rhombohedral Ca1 La2 Ni9 (space group No. 166) by r2SCAN → site moments (Ca) -0.03 μB, site moments (La) -0.06 μB
tetragonal Fe1 Ge1 Ta1 (space group No. 129) by r2SCAN → nearest neighbours (Fe–Ge) 2.47 Å, nearest neighbours (Ta–Ge) 2.66 Å
monoclinic Rh1 Y2 Zn3 (space group No. 8) by r2SCAN → states at the Fermi level 0.62 per eV per atom
monoclinic Cu5 La5 Ni2 (space group No. 12) by r2SCAN → energy of formation -0.17 eV per atom
hexagonal Hf1 P4 Ru6 (space group No. 187) by r2SCAN → permittivity at 633 nm (ε1) 11, permittivity at 633 nm (ε2) 27
orthorhombic Ge1 Sb2 Sr5 (space group No. 62) by r²SCAN+rVV10 → energy of formation -1.06 eV per atom
Rb2ThTeO6 (space group Fm-3m) by r2SCAN → mean electron mass 0.67 electron masses
GdWO4I (space group C2/m) by r2SCAN → electron mass (at 10° from a) 3.5 m_e, electron mass (along b) 3.8 m_e, electron mass (at 10° from the normal to the ab plane) 10 m_e
cubic Al1 In7 Sb8 (space group No. 216) by r²SCAN+rVV10 → mean electron mass 0.03 electron masses
Sr3Al4Sn2 (space group P-62m) by r2SCAN → interband ε2 (0.5 eV) 32, interband ε2 (0.75 eV) 28, interband ε2 (1 eV) 43, interband ε2 (1.25 eV) 37, interband ε2 (1.5 eV) 24, interband ε2 (2 eV) 28
NaTlIn2Br8 (space group R32) by r²SCAN+rVV10 → mean electron mass 0.64 electron masses
triclinic C11H8Fe2O8S3 (space group No. 2) by r²SCAN+rVV10 → electrons per atom (filled shells, Fe 3d) 6.9, band centre from the valence band top (filled shells, Fe 3d) -1.96 eV, electrons per atom (filled shells, H 1s) 0.6, band centre from the valence band top (filled shells, H 1s) -5.68 eV, electrons per atom (filled shells, C 2p) 2.4, band centre from the valence band top (filled shells, C 2p) -5.79 eV
BaPd2Sb (space group Pmmn) by r²SCAN+rVV10 → states at Fermi level with spin-orbit coupling 0.44 per eV per atom
Tl3PaSe4 (space group Cmmm) by r²SCAN+rVV10 → mean Bader charge (Tl) 0.55 e, mean Bader charge (Pa) 2.11 e, mean Bader charge (Se) -0.94 e
trigonal H6 Na1 Pt1 Rb1 (space group No. 149) by r2SCAN → energy above hull 69 meV/atom, cohesive energy 2.78 eV/atom, density 3.67 g/cm³, formation energy with spin-orbit coupling -0.389 eV/atom
FrAsCl6 (space group C2/c) by r²SCAN+rVV10 → nearest neighbours (As–Cl) 2.26 Å, nearest neighbours (Fr–Cl) 3.58 Å
orthorhombic Bi4 Pd1 Pt1 Sr2 (space group No. 38) by r²SCAN+rVV10 → computed band gap 0.00 eV
monoclinic Ir1 O6 Sr1 V1 (space group No. 5) by HSE06 → computed band gap 1.88 eV
scheelite-type potassium tetraoxoruthenate(VII) by r2SCAN → elastic constant (C16) -5.3 GPa
tetragonal Al1 Rh1 Ti2 (space group No. 139) by r2SCAN → permittivity at 633 nm (ε1) 2.1, permittivity at 633 nm (ε2) 19
tetragonal C1 Fe1 La2 Zn1 (space group No. 123) by r2SCAN → states at the Fermi level 0.68 per eV per atom
tetragonal Ag2 Ca1 La1 (space group No. 123) by r2SCAN → electrons per atom (filled shells, La 5d) 2.6, band centre from the Fermi level (filled shells, La 5d) -1.68 eV, electrons per atom (filled shells, La 4f) 0.1, band centre from the Fermi level (filled shells, La 4f) -1.67 eV, electrons per atom (filled shells, Ag 4d) 9.8, band centre from the Fermi level (filled shells, Ag 4d) -5.06 eV
orthorhombic Al1 Co2 Hf2 (space group No. 71) by r2SCAN → states at the Fermi level per eV per atom of its element (Hf 5d) 0.57, states at the Fermi level per eV per atom of its element (Co 3d) 0.51, states at the Fermi level per eV per atom of its element (Al 3p) 0.28
hexagonal C2 Ga1 Si1 Ta4 (space group No. 187) by r2SCAN → field gradient Vzz (C) 0.00 ×10²¹ V/m²
tetragonal lanthanum orthotantalate (space group No. 88) by r2SCAN → volume 14.2 Å³ per atom [observed: LaTaO4 (Cmc21): volume 13.72 Å³/atom (diffraction)]
TaGa2 (space group Cmcm) by r2SCAN → volume 16.0 Å³ per atom
ScTi2Zn9 (space group R-3m) by r2SCAN → shear modulus 69.9 GPa, Young's modulus 172 GPa, Poisson ratio 0.23, density 6.66 g/cm³, hydrostatic bulk modulus 107 GPa, universal anisotropy index 0.01
rhombohedral Co8 Hf1 Mg3 (space group No. 160) by r2SCAN → sizes of spin moments (with spin-orbit coupling, Hf) 0.36 μB, net spin moment (with spin-orbit coupling) 11.56 μB per formula unit
rhombohedral Hf1 Mg1 Sc2 (space group No. 166) by r2SCAN → electrons per atom (filled shells, Sc 3d) 1.9, band centre from the Fermi level (filled shells, Sc 3d) -1.07 eV, electrons per atom (filled shells, Hf 5d) 3.1, band centre from the Fermi level (filled shells, Hf 5d) -1.32 eV
monoclinic Mn1 O6 Si2 Sr1 (space group No. 15) by r²SCAN+U shifted to the HSE06 gap → refractive index at long wavelengths 1.71, electronic permittivity 2.91, refractive index at 589 nm 1.72, birefringence at long wavelengths 0.032, birefringence at 589 nm 0.033, Abbe number 63
Nd2B6O10(OH)4·H2O (space group C2/c) by r²SCAN+rVV10 → mean Bader charge (Nd) 2.31 e, mean Bader charge (H) 0.65 e, mean Bader charge (B) 2.43 e, mean Bader charge (O) -1.54 e
Y4AgS2 (space group Cmcm) by r2SCAN → nearest neighbours (Y–S) 2.71 Å, nearest neighbours (Y–Ag) 2.97 Å